GeSiO4 (P21)
functional: HSE06@PBE
theoretical Eg^dir: 6.404 eV

HfTaC2 (P4/mmm, tetragonal)
functional: rev-vdW-DF2
Debye characteristic temperature from elastic data: 581.7 K

Cd2TeSe (P-4m2, tetragonal), -1.2% (110) biaxial strain
functional: PET-OMat-S (machine-learned potential)
volume: 32.8 Å³/atom

HZO (P2_1/m, monoclinic), +1% [100] uniaxial strain
functional: GGA-PBEsol
strain-induced change in total energy: 0.879 meV atom⁻¹
σ (uniaxial, tension positive): 2.955 GPa

KLiNb2O6 (R3m, rhombohedral), +0.8% (0001) biaxial strain
functional: r²SCAN
strain-induced change in total energy: 0.807 meV atom⁻¹
mean in-plane normal stress in the tension-positive convention: 1.062 GPa

YGa3N4 (P3m1, trigonal)
functional: GGA-PBE
volume: 13.6 Å³/atom

TiMo2TaS8 (Pmm2)
functional: r2SCAN+rVV10
a-axis length: 3.243 Å
unit-cell edge length b: 12.24 Å
lattice constant c: 5.666 Å
D_calc: 5.001 g cm⁻³
average nearest-neighbor distance: 2.415 Å

CdZnTe2 (P3m1, trigonal), +1.5% [11-20] uniaxial strain
functional: bond-order (force field)
lowest ω_opt(Γ) (< 0 if imaginary): 61.78 cm-1

anti-K2NiF4-type Ca4As2O
functional: r²SCAN
a-axis length: 4.547 Å
lattice constant c: 15.40 Å
D_calc: 3.401 g cm⁻³
average nearest-neighbor distance: 2.572 Å
experimental value: a = 4.537 Å

LuScO2Cl2 (P4mm)
functional: PBE+D3(BJ)
electron band mass: 1.89 mₑ

HfZrNb2N4 (Pmm2, orthorhombic)
functional: r2SCAN+rVV10
density of states within about 0.2 eV of the Fermi energy: 0.416 states/eV per atom

Au2FI (Amm2, orthorhombic)
functional: PBE+D3(BJ)
heat of formation: -0.33 eV/atom

SnSTe (P21/m), +1% biaxial strain in the (010) plane
functional: r2SCAN+D3(BJ)-ATM
theoretical bandgap energy: 0.00 eV

carbon, freestanding sheet, +1.2% equibiaxial in-plane strain
functional: SevenNet-0 (machine-learned potential)
lowest ω_opt(Γ) (< 0 if imaginary): 849.4 cm-1

WMo2Si6 (C222), +3% biaxial strain in the (010) plane
functional: r²SCAN
strain-induced change in total energy: 36.56 meV atom⁻¹
mean in-plane normal stress in the tension-positive convention: 14.05 GPa

Ga2PAs (P3m1, trigonal), ordered P3m1 structure with 33% unlike-atom pairs
functional: DFT-LDA
a-axis length: 3.887 Å
lattice constant c: 19.03 Å
D_calc: 4.908 g cm⁻³
average nearest-neighbor distance: 2.361 Å

L12 Pt3Mn (Pm-3m), spins alternating (110) planes
functional: GGA-PBE
volume: 15.1 Å³/atom
experimental value: Pt3Mn (Pm-3m): volume = 14.80 Å³/atom (diffraction)

pyrite-type ruthenium disulfide (Pa-3, cubic), -4.5% [111] uniaxial strain
functional: r²SCAN
harmonic mean of the directional hole effective masses: 1.028 mₑ

IrCo3GeSi3 (R3, rhombohedral), external pressure of 4.5 GPa
functional: GGA-PBEsol
lowest ω_opt(Γ) (< 0 if imaginary): 148.2 cm-1

silica (Fd-3m, cubic), ε_biax = +2% in the (110) plane, all other strains zero
functional: GGA-PBE
strain-induced change in total energy: 13.33 meV atom⁻¹
mean in-plane normal stress in the tension-positive convention: 6.247 GPa

GST (Cm, monoclinic)
functional: GGA-PBEsol
a-axis length: 13.34 Å
unit-cell edge length b: 5.980 Å
lattice constant c: 9.418 Å
D_calc: 6.364 g cm⁻³
average nearest-neighbor distance: 2.847 Å
β (conventional cell): 134.5 degrees
experimental value: Ge2Sb2Te5 (trigonal, P-3m1): density = 6.441 g/cm³ (X-ray density)

GeSi3O8 (C2, monoclinic)
functional: GGA-PBEsol
theoretical Eg^dir: 4.639 eV

Ga3InN4 (Cm)
functional: GGA-PBEsol
theoretical Eg^dir: 0.860 eV
experimental value: Ga3InN4 (alloy, P63mc): band gap = 2.55 eV (film, 105 nm, 295 K, optical transmission)

LaLuTa2O8 (C2), +2% biaxial strain in the (001) plane
functional: r²SCAN
theoretical bandgap energy: 4.54 eV